| crystal | space group | system | measured | method | remark | result |
|---|---|---|---|---|---|---|
| ordered MnSe0.25Te0.75 | P4mm | - | - | DFT-LDA | - | E_f -0.2 eV/atom |
| smithsonite (ZnCO3) | - | - | volume 9.39 Å³/atom (diffraction) | revPBE | - | volume per atom 10 Å^3/atom |
| L12 MnZn3 | Pm-3m | spins antiparallel between neighbouring (111) planes | MnZn3 (α): ordered moment 2.5 μB (for Mn, neutron diffraction) | DFT (PBEsol) | - | N(E) within ~0.4 eV of EF 0.703 states/eV per atom; maximum local spin moment 2.756 μ_B |
| ordered K0.5Li0.5NbO3 | C2 | +0.8% isotropic strain within the (001) plane | - | r2SCAN meta-GGA | - | volume per atom 14 Å^3/atom |
| Fe3Ge | Pm-3m | - | Fe3Ge (P63/mmc): volume 12.21 Å³/atom (diffraction) | BLYP | - | volume per atom 13 Å^3/atom |
| AuCu2 | I4/mmm | uniaxially strained by -0.5% along [110] | - | PET-MAD-S 1.6 (machine-learned potential) | - | volume per atom 13 Å^3/atom |
| W2SO9 | Cmmm | - | - | SevenNet-0 (machine-learned potential) | without LO-TO splitting | maximum zone-center phonon frequency (no LO-TO splitting) 947 cm-1 |
| CoPt2PdSi4 | Pm | - | - | SevenNet-0 (machine-learned potential) | - | E_f -0.6 eV/atom |
| CaMoSe2Cl | I-4m2 | - | - | optB88-vdW | - | calculated band-gap energy 0.0 eV |
| ordered In0.5Ga0.5Se | P-6m2 | - | - | PBE+D3(BJ) | - | C33 35.90 GPa; C44 9.08 GPa; isotropic Poisson ratio (VRH) 0.279 |
| AgAu2Pt | F-43m | on the lattice of AgAu2In | - | DFT (PBEsol) | - | N(E) within ~0.2 eV of EF 0.350 states/eV per atom; avg. Fermi velocity vF 8.400 10⁵ m/s |
| Ho2O2Te | P-3m1 | using the Ho2O2Se cell parameters | - | DFT (PBE) | - | net magnetic moment μ 1.6 μB per atom |
| NdLaSe6 | - | 2D sheet | - | HSE06 hybrid DFT | - | maximum local spin moment 3.005 μ_B |
| wolframite-type InNbO4 | - | - | - | r2SCAN meta-GGA | - | E_f -2.5 eV/atom |
| ordered Mg0.2Cd0.4Zn0.4O | R3m | - | - | MACE-MPA-0 (machine-learned potential) | - | wavenumber of the lowest-lying optical phonon at the Brillouin zone centre (negative if imaginary) 32.26 cm-1 |
| MgS | F-43m | -0.75% uniaxial strain along [111] | - | PBE+D3(BJ) | doubtful: the differences between the cells may be largely numerical noise or rounding | wavenumber of the lowest-lying optical phonon at the Brillouin zone centre (negative if imaginary) 344.6 cm-1 |
| BiSbSeTe2 | - | 2D sheet | - | HSE06@PBE | - | calculated band-gap energy 1.1 eV |
| ordered Sn0.75Ge0.25O2 | P2/m | - | - | HSE06 hybrid DFT | - | calculated minimum direct band gap 3.467 eV |
| InGaPSb | R3m | at 3 GPa | - | optB88-vdW | - | volume per atom 27 Å^3/atom |
| MoAs | I41md | - | - | MACE-MPA-0 (machine-learned potential) | - | compression modulus 170 GPa |
| Y2InN3 | P-3m1 | uniaxially strained by +1% along [0001] | - | DFT-LDA | - | volume per atom 13 Å^3/atom |
| LiBr | - | sheet, +3.2% biaxial strain in its plane | - | LAK | - | E_vac − E_VBM 7.5 eV |
| Ga2AlP3 | I-4m2 | (001) in-plane biaxial strain of +1.5%, no out-of-plane cell relaxation | - | GFN1-xTB (tight binding) | - | wavenumber of the lowest-lying optical phonon at the Brillouin zone centre (negative if imaginary) 87.78 cm-1 |
| α-HgI2 | P42/nmc | - | a = 4.36, c = 12.34 Å, density 6.4 g/cm³ (300 K) | rev-vdW-DF2 | - | a-axis lattice constant 4.432 Å; lattice parameter c 12.44 Å; density 6.178 g cm⁻³; average nearest-neighbor distance 2.845 Å |
| AuGaTe2 | P4/mmm | P4/mmm order with 50% unlike pairs | - | DFT (PBEsol) | doubtful: it includes the strain energy of another functional's geometry | energy difference ΔE with respect to the P4/nmm ordered configuration -3.362 meV per atom |
| Mg4CuSe5 | I4/mmm | +1.5% isotropic strain within the (001) plane | - | DFT (PBEsol) | - | N(E) within ~0.2 eV of EF 0.328 states/eV per atom; energy difference ΔE with respect to the unstrained lattice 3.692 meV per atom; average in-plane stress (tensile positive) 1.939 GPa |
| LiLaPbP2 | Pmmm | - | - | DFT (PBE) | - | a-axis lattice constant 4.080 Å; length of lattice vector b 4.176 Å; lattice parameter c 6.509 Å; density 6.214 g cm⁻³; average nearest-neighbor distance 2.703 Å |
| high-temperature clinoenstatite (MgSiO3) | - | - | - | rigid-ion Morse (force field) | - | ΔE relative to C2/m -263.0 meV per atom |
| Hf3SnO8 | P-4m2 | using the Hf3TiO8 cell parameters | - | DFT (PBE) | - | calculated minimum direct band gap 2.686 eV |
| NbWS4 | - | sheet, +4% biaxial strain in its plane | - | DFT (PBEsol) | - | N(E) within ~0.2 eV of EF 0.391 states/eV per atom; energy difference ΔE with respect to the unstrained lattice 44.74 meV per atom; average in-plane stress (tensile positive) 5.625 N/m |
| cubic perovskite BaRuO3 | - | - | - | r2SCAN meta-GGA | - | N(E) within ~0.2 eV of EF 0.255 states/eV per atom; spin polarisation near the Fermi level -51.74 %; maximum local spin moment 1.174 μ_B |
| Si6GeSn5 | P3m1 | -1% isotropic strain within the (0001) plane | - | DFT (PBE) | - | energy difference ΔE with respect to the unstrained lattice 2.510 meV per atom; average in-plane stress (tensile positive) -1.465 GPa |